DFT results

LaRu2Cd2B (P4/mmm), +1.5% biaxial strain in the (001) plane
functional: DFT (PBEsol)
atomic volume: 18.2 Å³ per atom

GaIn<sub>2</sub>Sb<sub>3</sub> (I-4m2, no. 119)
functional: DFT (PBE)
atomic volume: 34.3 Å³ per atom

B<sub>4</sub>Fe<sub>3</sub>Ni (Pm, no. 6), (010) in-plane biaxial strain of +2.4%
functional: DFT (PBE)
atomic volume: 8.2 Å³ per atom

AlGa2As3 (I-4m2)
functional: GFN1-xTB (tight binding)
atomic volume: 23.2 Å³ per atom

As<sub>3</sub>GaIn<sub>2</sub> (I-4m2, no. 119)
functional: r2SCAN meta-GGA
atomic volume: 26.5 Å³ per atom

wurtzite GaN (P6<sub>3</sub>mc, no. 186)
functional: PET-OMAD-S (machine-learned potential)
atomic volume: 11.4 Å³ per atom
experiment: volume 11.52 Å³/atom (diffraction)

Ag<sub>2</sub>Ba<sub>2</sub>BiP (P-6m2, no. 187), (11-20) in-plane biaxial strain of +0.75%
functional: PET-MAD-S 1.6 (machine-learned potential)
atomic volume: 30.0 Å³ per atom

rock-salt BrNa
functional: DFT (PBEsol)
atomic volume: 26.1 Å³ per atom
experiment: volume 26.65 Å³/atom (305 K, diffraction)